Computed values

[PBE] Cd2HfTiO6 [I4/m]: formation energy = -2.3 eV per atom
[PET-MAD-S 1.6+D3(BJ) (machine-learned potential)] In4Se3S [P3m1]: formation energy = -0.7 eV per atom
[PET-OMat-S (machine-learned potential)] Al₅GaP₃As₃ [P3m1]: formation energy = -0.5 eV per atom
[PET-OMAD-S (machine-learned potential)] MoTaTe₄ [P2/m] (remark: doubtful: it includes the strain energy of another functional's geometry): formation energy = -0.2 eV per atom
[MACE-MPA-0 (machine-learned potential)] NbZr₃O₈ [Pmm2]: formation energy = -3.2 eV per atom
[LDA] ScAlSi2O7 [C2] (remark: doubtful: it includes the strain energy of another functional's geometry): formation energy = -3.4 eV per atom
[SevenNet-l3i5 (machine-learned potential)] Fe₅Pd [P6̄m2]: formation energy = 0.0 eV per atom
[PBE+D3] InHgO₂ [P4mm] (remark: doubtful: it includes the strain energy of another functional's geometry): formation energy = -0.5 eV per atom
[r2SCAN+rVV10] InS [P63/mmc], started as P63/mmc (remark: doubtful: it includes the strain energy of another functional's geometry): formation energy = -0.7 eV per atom [experiment: InS (Pnnm): formation enthalpy -138.1 kJ/mol (298.15 K)]
[PBE] Ni₂Sc [Fd3̄m]: formation energy = -0.5 eV per atom [experiment: formation enthalpy -129 kJ/mol, or -0.446 eV per atom (give or take 0.024, by direct synthesis calorimetry)]
[r2SCAN] MgHgSe₂ [P3m1]: formation energy = -0.8 eV per atom
[revTPSS] cubic TiO₂ [Fm3̄m] (remark: doubtful: it includes the strain energy of another functional's geometry): formation energy = -2.8 eV per atom [experiment: TiO2 (rutile, P42/mnm): formation enthalpy -945 kJ/mol, or -3.26 eV/atom (298.15 K)]
[vdW-DF-C09] AlGa₄P₅ [R3m]: formation energy = -0.4 eV per atom
[WC] Si3C2Ge [P3m1] (remark: doubtful: it includes the strain energy of another functional's geometry): formation energy = 0.2 eV per atom
[revTPSS] Al₂LuYO₆ [P3̄m1] (remark: doubtful: it includes the strain energy of another functional's geometry): formation energy = -3.3 eV per atom
[PET-OMat-S (machine-learned potential)] ZnNiNb₆ [Pm3̄]: formation energy = 0.0 eV per atom
[MACE-MPA-0 (machine-learned potential)] GaCsOTe [Pmm2]: formation energy = -1.1 eV per atom
[PBEsol] Al₂SbBi [Pm], Pm chemical order, 56% hetero-pairs: formation energy = 0.0 eV per atom
[PET-OMAD-S (machine-learned potential)] MoIr [P-6m2]: formation energy = -0.2 eV per atom
[PBE] PbSi₃CGe₃ [Pmm2] (remark: doubtful: it includes the strain energy of another functional's geometry): formation energy = 0.3 eV per atom
[PBE] NbTi3Ge4 [Pmmm]: formation energy = -0.4 eV per atom
[PBE] In₄TeSe₂S [Fmm2] (remark: doubtful: it includes the strain energy of another functional's geometry): formation energy = -0.4 eV per atom
[SevenNet-l3i5 (machine-learned potential)] HgBaS₂ [R3̄m]: formation energy = -1.1 eV per atom
[PET-OMat-S (machine-learned potential)] antiperovskite InLa₃N: formation energy = -0.9 eV per atom